Computed values

Crystal  Space group  Case  lab value  Functional  Remark  Result
Ca1 O4 Ti2  Cmcm, No. 63  +1% biaxial strain in the (001) plane  -  GFN1-xTB (tight binding)  -  DOS within ~0.4 eV of E_F 1.320 states/eV per atom
Ba1 F6 Re1  R3̄, No. 148  -  -  hybrid DFT (HSE06)  -  theoretical band gap 4.07 eV
YLuSb  P4/nmm  -  -  DFT (PBEsol)  -  lowest Γ-point phonon frequency excluding acoustic modes (imaginary reported as negative) 78.04 cm-1
SrBiFeNbO6  R3  -1.5% biaxial strain in the (0001) plane  -  hybrid DFT (HSE06)  -  net spin moment 0.40 μB/atom
SbSe2  P63/mmc  -  -  HSE06+D3(BJ)  doubtful: it includes the strain energy of another functional's geometry  formation energy from the elements 0.07 eV per atom
Hg3 S5 Se3 Zn5  P3m1, No. 156  +1% biaxial strain in the (0001) plane, other dimensions held  -  hybrid DFT (HSE06)  -  theoretical E_g (direct) 0.740 eV
Co2 Fe1 Mn3 Ni6  Pmm2, No. 25  +2% biaxial strain in the (001) plane, other dimensions held  -  DFT (PBEsol)  -  DOS within ~0.4 eV of E_F 1.257 states/eV per atom; spin polarization P close to the Fermi level 9.91 %; maximum local spin moment 2.893 μ_B; E_strain 12.52 meV atom⁻¹; mean in-plane stress (negative in compression) 8.788 GPa
Li2 Pd5 Sb1  I4/mmm, No. 139  -  -  DFT (PBEsol)  -  bulk elastic modulus 118 GPa
Al3 Hf2 Os1  P6₃/mmc, No. 194  -  -  hybrid DFT (HSE06)  without LO-TO splitting  highest optical phonon frequency at Γ 510 cm-1
C5 Nb1 Si3 W1  P3m1, No. 156  -  -  PET-OMat-S (machine-learned potential)  -  c44 63.43 GPa; VRH Poisson's ratio 0.301; longitudinal sound speed in the polycrystalline material 7.269 km/s; shear sound speed (polycrystalline) 3.877 km/s; θ_D from elastic constants 567.1 K
Co1 Pt2 W1  Cmcm, No. 63  at 4 GPa  -  PET-OMat-S (machine-learned potential)  -  volume per atom 14.1 Å3/atom
Co1 Pd5 Pt6  Cmmm, No. 65  on the lattice of CoPt6Ni5  -  DFT (PBEsol)  -  net spin moment 0.28 μB/atom
MoCr3Al2C2  P3m1  +1% biaxial strain in the (10-10) plane  -  HSEsol  -  theoretical band gap 0.00 eV
ZrNb  Pmm2  on the lattice of TaNb  -  DFT (PBEsol)  -  DOS within ~0.2 eV of E_F 1.582 states/eV per atom
Cu7 O12 Sc1  Im3̄, No. 204  -  -  SevenNet-l3i5 (machine-learned potential)  -  volume per atom 9.6 Å3/atom
Al1 Bi1 O6 Pb2  Fm3̄m, No. 225  on the lattice of Ba2AlBiO6  -  SCAN0  -  theoretical band gap 2.24 eV
Cs1 Pb2 Rb3 Sb4  Amm2, No. 38  on the lattice of CsRb3Pt2Sb4  -  DFT (r2SCAN)  doubtful  DOS within ~0.2 eV of E_F 0.738 states/eV per atom
Co1 Fe5 Ge1 Mn1  P2/m, No. 10  +2% biaxial strain in the (100) plane  -  DFT (r2SCAN)  -  spin polarization P close to the Fermi level -32.22 %; maximum local spin moment 2.979 μ_B; E_strain 10.33 meV atom⁻¹; mean in-plane stress (negative in compression) 6.739 GPa
Ag1 Al1 Se2  P3m1, No. 156  -  Ag1 Al1 Se2 (I-42d): band gap = 2.7 eV (powder, diffuse reflectance)  DD-r²SCANH  -  theoretical band gap 2.00 eV
C4 Hf2 Sc1 V1  P2/m, No. 10  -  -  rSCAN  -  DOS within ~0.2 eV of E_F 0.175 states/eV per atom
Bi1 C2 Sb3 Y8  Amm2, No. 38  -  -  r²SCAN+SOC  -  formation energy from the elements -0.96 eV per atom
Al1 As1 In3 P3  P3m1, No. 156  -1.5% biaxial strain in the (0001) plane  -  DFT (PBEsol)  -  volume per atom 24.2 Å3/atom
3R-TaSe₂  -  at 2 GPa  TaSe2 (P63/mmc) at ambient pressure: volume = 21.75 Å³/atom (diffraction)  rVV10  -  volume per atom 21.9 Å3/atom
Al4 Ir1 Ni2 Pt1  R3̄m, No. 166  -  -  DFT (PBEsol)  -  lowest Γ-point phonon frequency excluding acoustic modes (imaginary reported as negative) 58.88 cm-1
In6 S2 Te7  C2/m, No. 12  -  -  DFT (PBEsol)  -  formation energy from the elements -0.29 eV per atom
H2 K1 O6 Rb1 S2  P1, No. 1  +1.5% uniaxial strain along [001]  -  DFT (PBEsol)  -  volume per atom 14.3 Å3/atom
Cd1 Mg1 O4 Sn2  Pmm2, No. 25  -  -  rev-vdW-DF2  -  extinction coefficient at 193 nm 1.043
wurtzite-derived ZnSiN₂  -  +3% shear strain between [001] and [100]  -  mBJ  -  direction-averaged hole mass m_h (harmonic mean) 1.404 m_0
C₇H₁₃Cl₂N  P2₁2₁2₁, No. 19  at 2 GPa  -  HISS  -  theoretical band gap 7.28 eV
C4 Hf1 P1 V4  I4/mmm, No. 139  -  -  MACE-MPA-0 (machine-learned potential)  without LO-TO splitting  highest optical phonon frequency at Γ 655 cm-1
Fe1 Mn1 Se2  P4̄m2, No. 115  -  -  r²SCAN+rVV10  -  DOS within ~0.2 eV of E_F 0.474 states/eV per atom; Fermi-surface average of v_F 3.642 10⁵ m/s; spin polarization P close to the Fermi level 0.77 %; maximum local spin moment 2.792 μ_B
Be3 Cd1 Hg3 S7  R3m, No. 160  -  -  DFT (r2SCAN)  -  formation energy from the elements -0.57 eV per atom